First-principles data

PBEsol gives a C-for-N substitution (next to 1 In and 5 Sc) in ordered Sc0.75In0.25N (space group Cmmm) (25% C) a lattice constant a of 6.486 Å, a lattice constant b of 9.066 Å, a lattice constant c of 3.229 Å, a mean distance from the doped site to its 6 nearest neighbours of 2.295 Å and a change in volume per atom of 2.755 %.

PBE gives an Al-for-Ti substitution (site 4 of 4) in titanium(IV) oxide (space group C2) (25% Al) a lattice constant a of 8.749 Å, a lattice constant b of 13.57 Å, a lattice constant c of 5.603 Å, a mean distance from the doped site to its 4 nearest neighbours of 1.766 Å and a change in volume per atom of 1.163 %.

r2SCAN gives ordered PdSe0.75S1.25 (space group R3) a lattice constant a of 8.575 Å and a lattice constant c of 10.43 Å.

PBEsol predicts that a B-for-N substitution in rock-salt titanium(III) nitride (space group Fm-3m) (1 in 16) has a lattice constant a of 4.219 Å, a mean distance from the doped site to its 6 nearest neighbours of 2.122 Å and a change in volume per atom of 1.049 %.

PBE gives a B-for-Si substitution in sinoite (disilicon dinitride oxide) (1 in 12) a lattice constant a of 8.894 Å, a lattice constant b of 5.491 Å, a lattice constant c of 4.861 Å, a mean distance from the doped site to its 4 nearest neighbours of 1.563 Å and a change in volume per atom of -2.520 %.

PBE predicts that Ge substituting for Sn (next to 7 La and 2 Sn) in La3Sn4 (space group P21/m) (1 in 16) has a lattice constant a of 4.578 Å, a lattice constant b of 15.90 Å, a lattice constant c of 6.399 Å, a mean distance from the doped site to its 9 nearest neighbours of 3.264 Å and a change in volume per atom of -1.202 %.

PBEsol gives a P-for-Se substitution in Pb2Ca6NSe (space group Fm-3m) (1 in 4) a lattice constant a of 10.26 Å, a mean distance from the doped site to its 6 nearest neighbours of 2.697 Å and a change in volume per atom of -0.159 %.

PBEsol gives lead silicide (PbSi3) (space group R3m) a lattice constant a of 4.078 Å and a lattice constant c of 20.24 Å.

PBEsol predicts that a B-for-Si substitution in ordered Ge0.75Si0.25 (space group P-4m2) (1 in 8) has a lattice constant a of 3.934 Å, a lattice constant c of 5.573 Å, a mean distance from the doped site to its 4 nearest neighbours of 2.127 Å and a change in volume per atom of -2.733 %.

PBE predicts that sodium copper chloride (NaCuCl2) (space group P3m1) has a lattice constant a of 4.052 Å, a lattice constant c of 6.843 Å, a density of 2.688 g/cm³, a mean distance to the nearest neighbour of 2.428 Å and a mean distance from Na to its 4 nearest neighbours of 2.633 Å.

PBE predicts that Zr substituting for Sb in TaSbO5 (space group Pm) (1 in 4) has a lattice constant a of 3.918 Å, a lattice constant b of 3.900 Å, a lattice constant c of 6.894 Å, a mean distance from the doped site to its 6 nearest neighbours of 2.092 Å and a change in volume per atom of 2.058 %.

r2SCAN+D3(BJ) predicts that AgP2BiSe6 (space group R-3) has a lattice constant a of 6.662 Å and a lattice constant c of 39.96 Å. Experimentally, it has a = 6.652, c = 39.615 Å (single crystal, 298 K, single-crystal X-ray diffraction).

r2SCAN predicts that scandium indium nitride (Sc2InN3) (space group P-3m1) has a lattice constant a of 3.232 Å and a lattice constant c of 15.64 Å.

PBE gives a P-for-Si substitution (site 2 of 5) in tin silicide (SnSi5) (space group P3m1) (1 in 20) a lattice constant a of 4.009 Å, a lattice constant c of 9.761 Å, a mean distance from the doped site to its 4 nearest neighbours of 2.476 Å and a change in volume per atom of -0.515 %.

PBE predicts that NiMnSeTe (space group P3m1) has a lattice constant a of 3.894 Å, a lattice constant c of 5.738 Å, a density of 7.055 g/cm³, a mean distance to the nearest neighbour of 2.624 Å and a shortest distance between two atoms of 2.607 Å.

PBE gives ordered In0.2Al0.8P (space group Cm) a lattice constant a of 6.848 Å, a lattice constant b of 3.954 Å and a lattice constant c of 16.33 Å.

r2SCAN predicts that a Sb-for-Ge substitution (site 3 of 3) in ordered Ge0.3Si0.7 (space group P1) (1 in 9) has a lattice constant a of 3.904 Å, a lattice constant b of 5.528 Å, a lattice constant c of 10.33 Å, a mean distance from the doped site to its 4 nearest neighbours of 2.587 Å and a change in volume per atom of 1.293 %.

PBE+D3(BJ) gives a P-for-S substitution (site 3 of 4) in vanadium tungsten niobium sulfide (VW2NbS8) (space group Pmm2) (1 in 16) a lattice constant a of 3.199 Å, a lattice constant b of 11.77 Å, a lattice constant c of 5.538 Å, a mean distance from the doped site to its 3 nearest neighbours of 2.427 Å and a change in volume per atom of -0.708 %.

PBE predicts that Mg substituting for Sr in Ba3SrS4 (space group Pm-3m) (1 in 4) has a lattice constant a of 6.375 Å, a mean distance from the doped site to its 6 nearest neighbours of 3.126 Å and a change in volume per atom of 0.460 %.

r2SCAN predicts that C substituting for N (next to 3 Sc and 3 Y) in YScN2 (space group C2/m) (8.33% C) has a lattice constant a of 17.39 Å, a lattice constant b of 3.346 Å, a lattice constant c of 5.800 Å, a mean distance from the doped site to its 6 nearest neighbours of 2.389 Å and a change in volume per atom of 1.034 %.

r2SCAN+D3(BJ) gives BiSb5S4Te5 (space group P1) a lattice constant a of 4.118 Å, a lattice constant b of 10.12 Å and a lattice constant c of 11.35 Å.

PBE predicts that a P-for-O substitution in HfSrCO (space group R3m) (1 in 7) has a lattice constant a of 3.468 Å, a lattice constant c of 18.13 Å, a mean distance from the doped site to its 6 nearest neighbours of 2.667 Å and a change in volume per atom of 3.788 %.

PBE predicts that a Hf-for-Ti substitution in ordered Zr0.5Ti0.5N (space group R-3m) (1 in 7) has a lattice constant a of 3.151 Å, a lattice constant c of 15.38 Å, a mean distance from the doped site to its 6 nearest neighbours of 2.213 Å and a change in volume per atom of 1.654 %.

PBEsol predicts that a W-for-Nb substitution in TaNbCoAl intermetallic (space group F-43m) (1 in 8) has a lattice constant a of 6.202 Å, a mean distance from the doped site to its 8 nearest neighbours of 2.641 Å and a change in volume per atom of -0.347 %.